Calculated properties

PET-OMAD-S (machine-learned potential) predicts that CaAl2PbSi (P3m1) (remark: without LO-TO splitting) has a highest optical phonon frequency at Γ of 321 1/cm. HSE06@PBE predicts that the (100) facet of Ga2AlSb3 (Imm2) (6.6 Å thick film) has a valence band maximum below the vacuum level of 4.98 eV. DFT (PBEsol) gives a neutral O vacancy (site 1 of 2) in GaAl3O6 (R3) (40-atom cell) an average outward displacement of the defect's nearest neighbors of -0.070 Å and a maximum change in position of a host atom of 0.514 Å. DFT (PBE) gives a (111) film of AlCu3 (about 8 Å thick, with Fe for the outermost Al) a mean distance to the closest neighbouring atom of 2.572 Å, a vertical distance between the top and bottom atoms of 6.310 Å and a substituent–host nearest-neighbor distance in the film of 2.579 Å. DFT (PBE) gives the (100) facet of columbite-type stannic oxide (7.2 Å thick film) a mean distance to the closest neighbouring atom of 2.031 Å, a z_max − z_min of the slab's atomic positions of 6.972 Å and a shortest interatomic contact of 1.982 Å. PET-OMat-S (machine-learned potential) predicts that FeB-type hafnium monosilicide (Pnma) has a V/N of 17.2 A^3/atom. In the lab, it shows a volume of 16.97 Å³/atom (diffraction). EAM (force field) gives the (11-20) facet of FeNi (P-6m2) (6.3 Å thick film) a surface energy σ of 1.88 J m-2. DFT (PBEsol) gives the (100) facet of HfTiN (Cmmm) (13.9 Å thick film) an electron work function of 3.62 eV. r2SCAN meta-GGA predicts that a (001) film of FeMoSi2 (about 9 Å thick (on the ordered crystal's own axes)) (remark: doubtful) has an electron work function of 3.92 eV. r2SCAN meta-GGA predicts that HfZr2CN2 (P-3m1) has a N(E) within ~0.2 eV of EF of 0.270 states/eV per atom. DFT (PBE) gives the (110) facet of B2 MgY (8.1 Å thick film) a surface energy σ of 0.95 J m-2. PET-OMat-S+D3(BJ) (machine-learned potential) gives a two-dimensional (2D) nanosheet of HfZrSe4 (C2/m) (4 monolayers) a cleavage energy Ecl of 0.47 J m-2. DFT (PBE) predicts that neutral antisite gallium on the copper sublattice (site 2 of 2) in Cu2InGaO4 (Pmma) (32-atom simulation cell, with respect to the elemental phases) has an E_f of 0.03 eV. SevenNet-l3i5 (machine-learned potential) gives the (10-11) surface of Cu2HfP2 (P-3m1) (8.6 Å film) a surface energy σ of 1.32 J m-2. DFT (PBE) gives the (110) surface of rock-salt PbSe (Fm-3m) (13.2 Å film) a surface energy σ of 0.29 J m-2. RPBE predicts that a two-dimensional (2D) nanosheet of titanium tribromide has an electron work function of 5.11 eV. DFT (PBE) gives a substitutional gold impurity at the nickel site in Ni2In-type MnNiGe (Au doping level: 25%) an a-axis length of 4.080 Å, a c-axis length of 5.828 Å, a mean distance between the dopant and its 11 nearest neighbours of 2.905 Å and a per-atom volume change ΔV/V0 of 10.91 %. vdW-DF-cx gives neutral antisite palladium on the platinum sublattice in L12 Pd3Pt (Pm-3m) (32-atom supercell, Pd-rich conditions) (remark: doubtful: it includes the strain energy of another functional's geometry) an E_f of 0.01 eV. revPBE predicts that the (100) facet of ZnTeO4 (Pnma) (9.7 Å thick film) (remark: doubtful: it includes the strain energy of another functional's geometry) has a surface energy σ of 1.08 J m-2. MACE-MPA-0 (machine-learned potential) gives CdHgZn2S4 (R3m) an elastic stiffness constant C44 of 18.56 GPa and a Poisson's ratio (Voigt–Reuss–Hill average) of 0.332. DFT (PBE) gives the (010) facet of Nb2AsP (Imm2) (5.1 Å thick film) (remark: doubtful: it includes the strain energy of another functional's geometry) a surface energy σ of 2.49 J m-2. DFT (PBEsol) gives the (11-20) facet of MnFePtNi (R3m) (4.0 Å thick film) (remark: not the ground state) a N(E) within ~0.2 eV of EF of 1.218 states/eV per atom, a spin polarization near EF of -36.42 % and a maximum spin magnetic moment on a single atom of 3.807 μ_B. DFT (PBEsol) gives a neutral copper monovacancy in stannite CZGS (periodic cell with 32 atoms) a calculated widest DOS gap near the Fermi level EF of 0.645 eV and a calculated occupied-unoccupied gap of 0.000 eV. As measured, undoped Cu2ZnGeS4 (stannite, I-42m) has a band gap of 2.25 eV (300 K, direct). DFT (PBEsol) gives a substitutional antimony impurity at the germanium site in MoGeSi (I4mm) (site fraction 1/9) a N(E) within ~0.4 eV of EF of 0.202 states/eV per atom.